Computed values

| Formula | Space group | System | Theory | Remark | Theoretical energy band gap [eV] | expt. |
|---|---|---|---|---|---|---|
| Mg8 Pt6 Sc1 | R-3 | - | PBEsol | - | 0.00 | - |
| MgBeHg4S6 | Cm | - | HSE06 | - | 1.69 | - |
| chalcopyrite-ordered Ga2AsSb | - | (110) surface, 6.3 Å film | GW (G₀W₀@r2SCAN) | - | 1.04 | bulk GaAs0.5Sb0.5 (alloy, F-43m): band gap 0.81 eV |
| Mg2 Ni1 Y1 | Cmcm | (001) surface, 12.3 Å film | HSE06 | - | 0.00 | - |
| S3 Te1 W2 | P2/m | - | HSE06+D3(BJ) | - | 1.14 | - |
| N4 Ta3 W1 | C2 | - | HSE06 | - | 0.00 | - |
| Al2TeSe4 | I4/m | - | HSE06 | - | 2.30 | - |
| Si1 V7 | I4/mmm | (100) surface, 6.3 Å film | PBEsol | - | 0.00 | - |
| Ni3 Pd1 Sc4 | R-3m | (10-10) surface, 3.9 Å film | HSE06 | - | 0.00 | - |
| Mg4 Sr1 | I4/m | (110) surface, 10.2 Å film | HSE06 | - | 0.00 | - |
| scheelite-type CaMoO4 | I41/a | (001) surface, 11.3 Å film | HSE06@PBE | - | 5.19 | bulk CaMoO4 (tetragonal scheelite, I41/a): band gap 3.79 eV (powder, UV-vis diffuse reflectance) |
| KRbCoF6 | F-43m | - | PBEsol | - | 0.00 | - |
| As1 Ga2 In2 N3 | R3m | (11-20) surface, 5.3 Å film | HSE06 | - | 0.99 | - |
| KMo3Te3 | P63/m | - | HSE06 | - | 0.00 | - |
| Ga1 Y1 Zn2 | - | (10-10)-oriented slab, about 7 Å thick (on the ordered crystal's own axes) | HSE06 | - | 0.00 | - |
| Hg1 S1 Se1 Zn1 | P2221 | (110) surface, 4.1 Å film | HISS | - | 3.07 | - |
| Li3 Na3 Ni1 O6 Zn2 | P31m | - | r²SCAN | - | 0.00 | - |
| F3 Ir2 O2 | C2/c | (001) surface, 10.8 Å film | PBEsol | - | 0.00 | - |
| Co1 Fe1 Pd2 | I4/mmm | - | TASK | - | 0.00 | - |
| SrLaNiO4 | I4mm | (100) surface, 9.5 Å film | HSE06 | - | 0.00 | - |
| L12 CrPt3 | - | (311) surface, 7.0 Å film | HSE06 | - | 0.00 | - |
| Al1 In4 Ti5 | P4/mmm | (101) surface, 11.6 Å film | r²SCAN | - | 0.00 | - |
| hexagonal perovskite CsVCl3 | - | - | HSEsol | not the ground state | 3.09 | - |
| Ba1 Cu2 In1 | R-3m | (11-20) surface, 9.0 Å film | HSE06 | - | 0.00 | - |
| Si2 Ti1 Zr2 | P4/mbm | - | LDA | - | 0.00 | - |
| Ag1 Al4 Ge2 Y1 | R-3m | (10-10) surface, 6.1 Å film | HSE06 | - | 0.00 | - |
| Ga3 Ta5 | I4/mcm | (100) surface, 10.2 Å film | r²SCAN | - | 0.00 | - |
| Rh4 Sc4 Y5 | I4/m | (101) surface, 11.8 Å film | HSE06 | - | 0.00 | - |
| Co1 Mn3 Se4 | P-43m | - | WC | not the ground state | 0.00 | - |
| TaRuFeAl | F-43m | - | HSE06 | - | 1.19 | - |
| Sb1 Sc1 V1 | Pnma | - | HISS | - | 0.00 | - |
| Ce1 Ge2 Rh2 | I4/mmm | - | LDA+SOC | - | 0.00 | - |